{"formula": "MgIn₂S₄", "sg": "Fd-3m", "xc": "DFT (PBEsol)", "lowest optical phonon at the zone centre (negative if imaginary) [cm⁻¹]": 47.27, "mean lattice thermal conductivity at 300 K [W/(m K)]": 6.130, "mean lattice thermal conductivity at 300 K with a single isotope of each element [W/(m K)]": 6.144}
{"formula": "defect chalcopyrite ZnGa₂S₄", "xc": "DFT (r2SCAN)", "hole mass (harmonic mean over directions) [m_e]": 0.472}
{"formula": "B₂NP", "sg": "Cm", "case": "+1.5% strain along the [010] axis, no transverse cell relaxation", "xc": "r2SCAN+D3(BJ)", "mean distance to the nearest neighbour [Å]": 1.624, "shortest distance from N to its first shell of neighbours [Å]": 1.533, "longest distance from N to its first shell of neighbours [Å]": 1.550}
{"formula": "beta-AgI", "sg": "P6₃mc", "case": "external pressure of 4 GPa", "xc": "GFN1-xTB (tight binding)", "lowest optical phonon at the zone centre (negative if imaginary) [cm⁻¹]": 20.30}
{"formula": "BeMoO4", "sg": "F-43m", "xc": "DFT (r2SCAN)", "shear modulus (Hill average) [GPa]": 28.73, "Young's modulus (Hill average) [GPa]": 77.56, "Poisson's ratio (Hill average)": 0.350, "longitudinal speed of sound in a polycrystal [km/s]": 7.244, "transverse speed of sound in a polycrystal [km/s]": 3.483}
{"formula": "wurtzite InN", "sg": "P63mc", "xc": "DFT (PBE)", "volume [Å³ per atom]": 16, "measured": "volume 15.39 Å³/atom (diffraction)"}
{"formula": "kotulskite (PdTe)", "sg": "P6₃/mmc", "case": "-0.75% isotropic strain within the (0001) plane", "xc": "DFT (r2SCAN)", "volume [Å³ per atom]": 22, "measured": "unstrained PdTe (P63/mmc): volume 21.17 Å³/atom (diffraction)"}
{"formula": "CsCl-type RuSi", "case": "-1.5% axial strain in the [110] direction", "xc": "DFT (PBE)", "volume [Å³ per atom]": 13}
{"formula": "MgInAlO4", "sg": "R3m", "case": "on the lattice of CdInAlO4", "xc": "DFT (PBEsol)", "calculated band gap [eV]": 2.1}
{"formula": "cubic Laves phase Pt₂La", "xc": "DFT (PBEsol)", "electron-phonon coupling constant λ": 0.205, "electrons' mean free path at 300 K [nm]": 9.837}
{"formula": "3C-SiC", "xc": "DFT (r2SCAN)", "formation energy [eV per atom]": -0.4, "measured": "formation enthalpy -73.1 kJ/mol (give or take 0.033, at 298 K)"}
{"formula": "TiNb₂B₆", "sg": "R-3m", "xc": "DFT (PBEsol)", "formation energy [eV per atom]": -0.9}
{"formula": "NaN3", "sg": "R-3m", "case": "at 7.5 GPa", "xc": "PBEsol+D3(BJ)", "hole mass (harmonic mean over directions) [m_e]": 1.802}
{"formula": "cubic SrCl₂", "case": "external pressure of 0.5 GPa", "xc": "DFT (PBEsol)", "volume [Å³ per atom]": 27, "measured": "SrCl2 (Fm-3m) at ambient pressure: volume 28.23 Å³/atom (diffraction)"}
{"formula": "cubic VFeSb", "case": "external pressure of 8 GPa", "xc": "BLYP", "calculated band gap [eV]": 0.4}
{"formula": "CdTe", "case": "+0.5% isotropic strain within the (001) plane", "xc": "DFT (PBEsol)", "density [g/cm³]": 5.783, "mean distance to the nearest neighbour [Å]": 2.818, "shortest distance from Cd to its first shell of neighbours [Å]": 2.818, "longest distance from Cd to its first shell of neighbours [Å]": 2.818, "strain normal to the (001) plane [%]": -0.679, "measured": "unstrained CdTe (F-43m): density 5.85 g/cm³ (polycrystal, hot-pressed)"}